DFT results

At the GGA-PBE level, EuB3C3 (Pm-3n) shows a max. atomic moment of 6.42 Bohr magnetons, a saturation magnetisation μ_0M_s of 1.30 T, an abs((N_↑ − N_↓)/(N_↑ + N_↓)) at EF of 86 % and an energy by which FM order is favored over the best competing order of 5 meV per magnetic atom. According to HSE06, Ba2La2Th2O9 (C2/m) has a calculated VBM–CBM gap of 5.12 eV. According to r²SCAN, ThRhSb (P63mc) has a magnetization M of 0.00 Bohr magnetons per atom. According to r²SCAN, KC2N3 (R3) has an atomic volume of 13.1 A^3/atom. In experiments on KC2N3 (P21/c), the volume is 17.37 Å³/atom (diffraction). At the HSEsol level, Cs2NaP7 (Cm) shows a magnetization M of 0.00 Bohr magnetons per atom. At the HSE06 level, Li2MgF4 (P4122) shows a calculated VBM–CBM gap of 10.21 eV. At the GGA-PBE level, NbGa5 (P4/mmm) shows an E_form of -0.13 eV per atom. According to GGA-PBE, TiO2 (Pmmn) has an atomic volume of 12.9 A^3/atom. As measured, TiO2 (P42/mnm) has a volume of 10.40 Å³/atom (diffraction).